Calculated properties

[HSE06+D3] CePO4 (space group P21/c): computed direct gap Eg^dir = 4.61 eV
[revPBE] Bi₆Cu₃S₁₀I (space group Pnma, No. 62): computed direct gap Eg^dir = 0.54 eV
[B3LYP] orthorhombic alpha-CuSCN, single point on the r2SCAN geometry: computed direct gap Eg^dir = 4.08 eV [observed: CuSCN (rhombohedral beta-CuSCN, R3m): smallest direct gap 3.84 eV (film, UV-vis absorption)]
[B3LYP] tetragonal BaC2 (space group I4/mmm): computed direct gap Eg^dir = 4.00 eV